{"compound": "Ca₃NF₃", "space_group": "P2₁/m, #11", "method": "HSE06 hybrid DFT", "theoretical smallest direct gap [eV]": 3.419}
{"compound": "TiSr₂GeO₆", "space_group": "C2/m, #12", "system": "on the lattice of Sr2TiSnO6", "method": "HISS", "theoretical smallest direct gap [eV]": 4.812}
{"compound": "luzonite Ga₀.₇₅Al₀.₂₅As", "space_group": "P-43m, #215", "experiment": "Ga0.75Al0.25As (alloy, F-43m): band gap = 1.81 eV (film, 300 K, direct, reflectivity)", "method": "CAM-B3LYP", "theoretical smallest direct gap [eV]": 3.919}
{"compound": "Cu₂BeCl₄", "space_group": "I-42m, #121", "method": "HSE03", "theoretical smallest direct gap [eV]": 3.697}
{"compound": "Cd₄Mg₂TeSSe₄", "space_group": "C2/m, #12", "system": "-2.25% biaxial strain in the (001) plane, other dimensions held", "method": "HSE06 hybrid DFT", "theoretical smallest direct gap [eV]": 0.449, "energy relative to the unstrained cell [meV/atom]": 11.48, "mean in-plane stress, positive in tension [GPa]": -3.804}
{"compound": "InAgRb₂Cl₆", "space_group": "Fm-3m, #225", "system": "on the lattice of Rb2AgGaCl6", "method": "HSE06 hybrid DFT", "theoretical smallest direct gap [eV]": 2.283}
{"compound": "Zn₂MgS₃", "space_group": "Imm2, #44", "method": "r2SCAN meta-GGA", "theoretical smallest direct gap [eV]": 3.097}
{"compound": "Ga₂SiTe", "space_group": "I-42d, #122", "system": "+1% uniaxial strain along [001]", "method": "PBEsol+D3", "theoretical smallest direct gap [eV]": 0.955}
{"compound": "wurtz-stannite Cu₂MgSiSe₄", "system": "+4.5% shear strain between [010] and [100]", "method": "DFT (PBEsol)", "theoretical smallest direct gap [eV]": 0.837}
{"compound": "ordered Mg₀.₂Zn₀.₈Te", "space_group": "I-4m2, #119", "method": "HSE06 hybrid DFT", "theoretical smallest direct gap [eV]": 2.291, "hole mass (harmonic mean over directions) [m_e]": 0.276, "shear modulus (Hill average) [GPa]": 21.20, "Young's modulus (Hill average) [GPa]": 54.99, "elastic constant C11 [GPa]": 78.82, "elastic constant C12 [GPa]": 20.38}
{"compound": "ThCd₂S₄", "space_group": "Cmmm, #65", "method": "HSE06 hybrid DFT", "theoretical smallest direct gap [eV]": 1.189}
{"compound": "WO3", "space_group": "Pbcn", "system": "-0.5% uniaxial strain along [100]", "experiment": "unstrained WO3 (P21/c): smallest direct gap = 3.5 eV (direct optical gap, photoelectrochemical)", "method": "HSE06 hybrid DFT", "theoretical smallest direct gap [eV]": 2.683, "energy relative to the unstrained cell [meV/atom]": -0.056, "uniaxial stress, positive in tension [GPa]": 0.972}
{"compound": "InGa5P3As3", "space_group": "P3m1", "method": "HSE12", "theoretical smallest direct gap [eV]": 1.357}
{"compound": "HfO₂", "space_group": "P4₂/nmc, #137", "system": "+3% biaxial strain in the (110) plane, other dimensions held", "experiment": "unstrained HfO2 (monoclinic, P21/c): smallest direct gap = 5.61 eV (powder, 300 K, diffuse reflectance)", "method": "B1WC", "theoretical smallest direct gap [eV]": 6.062}
{"compound": "Al3PAs2", "space_group": "P3m1", "method": "RS-DDH", "theoretical smallest direct gap [eV]": 2.930}
{"compound": "ordered MgGeP₁.₅Sb₀.₅", "space_group": "C2, #5", "method": "PBEsol+D3", "theoretical smallest direct gap [eV]": 0.960}
{"compound": "K₆O₂Se", "space_group": "P-31m, #162", "method": "r2SCAN meta-GGA", "theoretical smallest direct gap [eV]": 1.154}
{"compound": "wurtzite ZnSe", "space_group": "P6₃mc, #186", "system": "+5.4% shear strain between [11-20] and [1-100]", "experiment": "unstrained ZnSe (wurtzite, P63mc): band gap = 2.8 eV (0 K, direct)", "method": "r2SCANh", "theoretical smallest direct gap [eV]": 2.392}
{"compound": "Al₂In₂N₃As", "space_group": "C2, #5", "method": "GW (G0W0@HSE06)", "theoretical smallest direct gap [eV]": 1.098}
{"compound": "3R-MoTe₂", "experiment": "MoTe2 (P63/mmc): smallest direct gap = 1.03 eV (room-temperature photoluminescence)", "method": "HSE06 hybrid DFT", "theoretical smallest direct gap [eV]": 1.547}
{"compound": "ordered Mg₀.₂₅Cd₀.₅Hg₀.₂₅Se", "space_group": "Pmm2, #25", "method": "HSE12s", "theoretical smallest direct gap [eV]": 1.490}
{"compound": "HgTe", "space_group": "P3₂21, #154", "system": "-2% biaxial strain in the (11-20) plane", "experiment": "unstrained HgTe (F-43m): band gap = 0 eV (a semimetal, at an unstated temperature)", "method": "GLLB-SC", "theoretical smallest direct gap [eV]": 1.164}
{"compound": "NaCl-type BaO", "system": "-0.5% biaxial strain in the (110) plane", "experiment": "unstrained BaO (NaCl type, Fm-3m): smallest direct gap = 3.98 eV (single crystal, 2 K, direct gap at X point)", "method": "DFT-LDA", "theoretical smallest direct gap [eV]": 1.704}
{"compound": "B₄N₃P", "space_group": "Cm, #8", "system": "-0.5% biaxial strain in the (001) plane", "method": "B1WC", "theoretical smallest direct gap [eV]": 1.944}